First-principles data

| compound | symmetry | system | measured | method | remark | result |
|---|---|---|---|---|---|---|
| Ge1 In2 Mn1 O6 | R3 | Sb dopant on a Mn site (Sb_Mn), 1 in 4 | - | MS-B86bl | doubtful: the moment doesn't fit the electron count, so bands are partly filled on this k-mesh | computed largest energy gap near the Fermi level 0.986 eV; computed occupied-unoccupied gap 0.000 eV |
| Ni2SiO4 | Fd-3m | - | Ni2SiO4 (Pnma): ordered moment = 2.08 μB (for Ni, the larger of two sites' moments, at 2 K, by neutron diffraction, on a powder) | revPBE0 | - | computed largest energy gap near the Fermi level 5.498 eV; computed occupied-unoccupied gap 5.498 eV; largest local magnetic moment (spin contribution) 1.751 Bohr magnetons |